| compound | space group | case | experimental value | functional | volume [Å³/atom] |
|---|---|---|---|---|---|
| Li2PbCd21Se24 | R3 | - | - | r²SCAN+rVV10 | 28 |
| stannite Cu2ZnGeSe4 | I-42m | - | volume 21.73 Å³/atom (diffraction) | HSE06 hybrid DFT | 22 |
| ScTaFe4 | P-6m2 | - | - | r2SCAN meta-GGA | 14 |
| NaAlGeO4 | Pna21 | - | - | r2SCAN meta-GGA | 14 |
| Sr7ZnSn8O24 | P4mm | spin-paired calculation | - | r²SCANh | 13 |
| strontium orthoborate | R-3c | - | volume 13.48 Å³/atom (diffraction) | r²SCAN+rVV10 | 13 |
| Ca3GaAs3 | Pnma | - | - | r2SCAN meta-GGA | 25 |
| Sr2Al2O5 | Pbam | - | - | r2SCAN meta-GGA | 12 |
| AlHf6Ge16AsO48 | P1 | spin-paired calculation | - | r2SCAN meta-GGA | 13 |
| KY2AsTe2 | P-3m1 | - | - | r²SCAN+rVV10 | 31 |
| Rb2LiAlAs2 | P-4m2 | - | - | HSE06+D3 | 24 |
| Na8Ta9N18 | C2/m | - | - | r2SCAN meta-GGA | 12 |